Computed values

Q: What does PBEsol+SOC give for TaV₅Rh₂ (#115) (+2% biaxial strain in (001), no Poisson relaxation) (remark: doubtful: the average over energy may be far from the value at the Fermi level itself, and can even change the other way)?
A: The density of states within about 0.2 eV of the Fermi energy is 0.877 states/eV per atom.

Q: What does PBEsol give for SrCd₅Bi₄ (#164) (+1% [112̄0] uniaxial strain, lateral dimensions fixed)?
A: The density of states within about 0.2 eV of the Fermi energy is 0.277 states/eV per atom, the energy difference ΔE with respect to the unstrained lattice is 0.282 meV atom⁻¹ and the uniaxial stress (tension positive) is 0.540 GPa.

Task: estimate the r²SCAN result for Co₃Pd₂Si₅ (#123) (fixed Co₃Ni₂Si₅ cell).
Answer: density of states within about 0.2 eV of the Fermi energy 0.572 states/eV per atom, shear modulus (VRH average) 63.28 GPa, aggregate Young's modulus Y (VRH) 178.3 GPa, elastic constant C11 364.2 GPa, elastic constant C12 290.4 GPa and elastic constant C13 310.6 GPa

Task: estimate the HSE06 result for Sc2InTe (R3m).
Answer: density of states within about 0.2 eV of the Fermi energy 0.557 states/eV per atom and mean carrier speed at the Fermi energy 3.569 10⁵ m/s

Q: What does r²SCAN give for In2Ga2N2AsSb (C2)?
A: The density of states within about 0.2 eV of the Fermi energy is 0.057 states/eV per atom.

Task: estimate the r2SCAN-L result for Fe₂CoAl₂Ga₂ (#69) (-4.5% biaxial strain parallel to (001)).
Answer: density of states within about 0.2 eV of the Fermi energy 0.426 states/eV per atom

Task: estimate the HISS result for TaWMo₄CuIr (#25) (+1% biaxial strain parallel to (010)) (remark: doubtful: the average over energy may be far from the value at the Fermi level itself, and can even change the other way).
Answer: density of states within about 0.2 eV of the Fermi energy 0.609 states/eV per atom

Task: estimate the PBEsol result for Fe₃Co₄Si (#123).
Answer: density of states within about 0.2 eV of the Fermi energy 0.780 states/eV per atom, spin polarization P close to the Fermi level -50.63 %, highest spin magnetic moment among all atomic sites 2.730 μB, magneto-crystalline anisotropy energy per atom (positive values indicate an easy axis) -0.009 meV atom⁻¹, magneto-crystalline anisotropy energy (MAE) per volume (positive values favour an easy axis) -0.128 MJ/m³ and orbital moment m_orb of the most strongly magnetic element 0.054 μB

Task: estimate the r2SCAN+D3(BJ) result for VW₂S₆ (#8) (remark: doubtful: the average over energy may be far from the value at the Fermi level itself, and can even change the other way).
Answer: density of states within about 0.2 eV of the Fermi energy 0.344 states/eV per atom

Q: What does PBEsol give for MoPd₃Si₂ (#123)?
A: The density of states within about 0.2 eV of the Fermi energy is 0.627 states/eV per atom, the shear modulus (VRH average) is 44.48 GPa, the aggregate Young's modulus Y (VRH) is 124.6 GPa, the elastic constant C11 is 269.8 GPa, the elastic constant C12 is 157.8 GPa and the elastic constant C13 is 194.9 GPa.

Q: What does rVV10 give for PuRh3 (Pm-3m) (+3% biaxial strain in the (110) plane, other dimensions held)?
A: The density of states within about 0.2 eV of the Fermi energy is 4.266 states/eV per atom, the mean carrier speed at the Fermi energy is 1.037 10⁵ m/s, the energy difference ΔE with respect to the unstrained lattice is 36.40 meV atom⁻¹ and the avg. in-plane stress (+ = tension) is 11.07 GPa.

Q: What does vdW-DF-cx give for MoWIr₂Co₄ (#38)?
A: The density of states within about 0.2 eV of the Fermi energy is 0.842 states/eV per atom, the spin polarization P close to the Fermi level is 5.11 % and the highest spin magnetic moment among all atomic sites is 0.357 μB.

Q: What does HSE06 give for ScPd2Al3 (P6/mmm)?
A: The density of states within about 0.2 eV of the Fermi energy is 0.366 states/eV per atom.

Task: estimate the r²SCAN result for V₅Ge (#189).
Answer: density of states within about 0.2 eV of the Fermi energy 1.061 states/eV per atom

Q: What does PBEsol give for Mn6Si3Ge (R3m) (at 3 GPa)?
A: The density of states within about 0.2 eV of the Fermi energy is 0.941 states/eV per atom, the spin polarization P close to the Fermi level is 62.59 % and the highest spin magnetic moment among all atomic sites is 0.982 μB.

Q: What does SOGGA give for MnPt₇Si₂ (#139) (-3% [001] uniaxial strain)?
A: The density of states within about 0.2 eV of the Fermi energy is 0.431 states/eV per atom, the spin polarization P close to the Fermi level is 9.89 % and the highest spin magnetic moment among all atomic sites is 3.745 μB.

Q: What does r²SCAN give for Pt₃Co₂ (#65)?
A: The density of states within about 0.2 eV of the Fermi energy is 0.616 states/eV per atom, the spin polarization P close to the Fermi level is -53.21 %, the shear modulus (VRH average) is 91.18 GPa, the aggregate Young's modulus Y (VRH) is 242.7 GPa, the highest spin magnetic moment among all atomic sites is 2.219 μB and the Hill-averaged Poisson ratio is 0.331.

Task: estimate the LDA result for ordered SnS₀.₅Se₁.₅ (#156) (fixed Mo₂SSe₃ cell).
Answer: density of states within about 0.2 eV of the Fermi energy 0.532 states/eV per atom

Q: What does r2SCAN+rVV10 give for Cr₂PtB₂ (#71) (remark: not the ground state; doubtful)?
A: The density of states within about 0.2 eV of the Fermi energy is 0.666 states/eV per atom.

Task: estimate the PBEsol result for Ag₄CuIn₃ (#156) (+1.6% biaxial strain parallel to (112̄0)).
Answer: density of states within about 0.2 eV of the Fermi energy 0.282 states/eV per atom, energy difference ΔE with respect to the unstrained lattice 3.513 meV atom⁻¹ and avg. in-plane stress (+ = tension) 1.973 GPa

Task: estimate the HSE06 result for CdSnSSe (#25) (P = 2 GPa).
Answer: density of states within about 0.2 eV of the Fermi energy 0.125 states/eV per atom

Task: estimate the vdW-DF-cx result for YGe₃ (#63) (P = 6 GPa).
Answer: density of states within about 0.2 eV of the Fermi energy 0.295 states/eV per atom

Q: What does AM05 give for Ag₂TlSe₂ (#139) (fixed Cu₂TlSe₂ cell)?
A: The density of states within about 0.2 eV of the Fermi energy is 0.547 states/eV per atom.

Q: What does PBEsol give for Mn₂AlB₂ MAB phase (#65)?
A: The density of states within about 0.2 eV of the Fermi energy is 0.536 states/eV per atom, the spin polarization P close to the Fermi level is 20.19 % and the highest spin magnetic moment among all atomic sites is 0.358 μB.
In experiments on it, the ordered moment is 0.71 μB (for Mn, at 1.6 K, by neutron diffraction).

Task: estimate the PBEsol result for Cd2LaRh (Cmcm) (+2% uniaxial strain along [010]).
Answer: density of states within about 0.2 eV of the Fermi energy 0.550 states/eV per atom, energy difference ΔE with respect to the unstrained lattice 2.793 meV atom⁻¹ and uniaxial stress (tension positive) 2.096 GPa

Q: What does HSE06+D3(BJ) give for CTe₂ (#64) (P = 3 GPa)?
A: The density of states within about 0.2 eV of the Fermi energy is 0.062 states/eV per atom.

Task: estimate the rev-vdW-DF2 result for Sb (#166).
Answer: density of states within about 0.2 eV of the Fermi energy 0.226 states/eV per atom

Task: estimate the MS-B86bl result for RbIr₃O₆ (#12).
Answer: density of states within about 0.2 eV of the Fermi energy 0.721 states/eV per atom

Q: What does r²SCAN give for TaPdCuIn (#216)?
A: The density of states within about 0.2 eV of the Fermi energy is 0.441 states/eV per atom, the mean carrier speed at the Fermi energy is 4.732 10⁵ m/s, the shear modulus (VRH average) is 38.84 GPa, the aggregate Young's modulus Y (VRH) is 108.5 GPa, the elastic constant C11 is 188.2 GPa and the elastic constant C12 is 167.3 GPa.

Q: What does v2-sregTM give for Fe₃Zn (#225)?
A: The density of states within about 0.2 eV of the Fermi energy is 0.926 states/eV per atom, the mean carrier speed at the Fermi energy is 2.456 10⁵ m/s, the spin polarization P close to the Fermi level is -57.54 % and the highest spin magnetic moment among all atomic sites is 2.497 μB.

Q: What does PBEsol give for Cu₄InSn₂Sb (#25)?
A: The density of states within about 0.2 eV of the Fermi energy is 0.353 states/eV per atom.

Task: estimate the PBEsol result for CoPdNi (#44) (-1.6% biaxial strain parallel to (001)).
Answer: density of states within about 0.2 eV of the Fermi energy 0.928 states/eV per atom, mean carrier speed at the Fermi energy 3.083 10⁵ m/s, spin polarization P close to the Fermi level -70.15 %, highest spin magnetic moment among all atomic sites 1.838 μB, orbital moment m_orb of the most strongly magnetic element 0.076 μB and energy difference ΔE with respect to the unstrained lattice 7.121 meV atom⁻¹